First-principles data

Q: What does PBEsol give for Ni1 Ru3 Si8 [R$\bar{3}$m, no. 166]?
A: The volume is 14.3 Å^3/atom.

Task: estimate the r2SCAN result for wurtzite ZnSe [P63mc] (+3% biaxial strain in the (0001) plane).
Answer: volume 23.6 Å^3/atom
Experimentally, unstrained ZnSe (P63mc) has a volume of 22.39 Å³/atom (diffraction).

Task: estimate the PBE result for B3 In1 Sb4 [Pm, no. 6].
Answer: volume 22.2 Å^3/atom

Task: estimate the MACE-MPA-0 (machine-learned potential) result for Pb1 Sn4 [I$\bar{4}$m2, no. 119].
Answer: volume 37.1 Å^3/atom

Q: What does WC give for Ni [Fd$\bar{3}$m, no. 227] (at 4.5 GPa)?
A: The volume is 10.8 Å^3/atom.
Experiment gives Ni (Fm-3m) at ambient pressure a volume of 10.94 Å³/atom (diffraction).

Q: What does PBEsol give for Ca5 Cd1 O6 [Cm, no. 8]?
A: The volume is 15.9 Å^3/atom.

Task: estimate the MACE-MPA-0 (machine-learned potential) result for BaAg2S2 [P-3m1].
Answer: volume 24.8 Å^3/atom
Experimentally, it has a volume of 23.97 Å³/atom (diffraction).

Q: What does r2SCAN give for As3 Bi1 Ga4 [Pmm2, no. 25] (+1.5% biaxial strain in the (001) plane)?
A: The volume is 25.2 Å^3/atom.

Q: What does PBE give for Cl2 Mg1 [P4$_2$/mnm, no. 136]?
A: The volume is 23.2 Å^3/atom.
In experiments on Cl2 Mg1 (P-3m1), the volume is 22.68 Å³/atom (diffraction).

Task: estimate the SevenNet-l3i5 (machine-learned potential) result for O2 Ti1 [P3$_2$21, no. 154].
Answer: volume 20.2 Å^3/atom
Measurements on O2 Ti1 (P42/mnm) find a volume of 10.40 Å³/atom (diffraction).

Task: estimate the r2SCAN result for Au1 Ga1 S1 Te1 [Fmmm, no. 69].
Answer: volume 22.6 Å^3/atom

Q: What does SevenNet-l3i5 (machine-learned potential) give for Cs1 Sc1 Se1 Te1 [Pmm2, no. 25]?
A: The volume is 45.1 Å^3/atom.